Calculated properties

Compound, Space group, Case, Method, Remark, Result, measured
hexagonal BaSi2, P6/mmm, +0.5% [11-20] uniaxial strain, HSE06, -, atomic volume 24.8 A^3/atom, unstrained BaSi2 (P6/mmm): volume = 26.87 Å³/atom (diffraction)
trigonal PbCdSnS3, P3m1, -, vdW-DF3-opt1, -, Debye temperature from elastic constants 237.9 K, -
La2Ag3AuSi4, C222, at 4.5 GPa, PET-MAD-S 1.6 (machine-learned potential), without LO-TO splitting, top zone-centre optical mode 448 1/cm, -
trigonal Ba2H3Cl, P-3m1, -, RPA@r2SCAN, -, formation energy per atom -1.23 eV atom⁻¹, -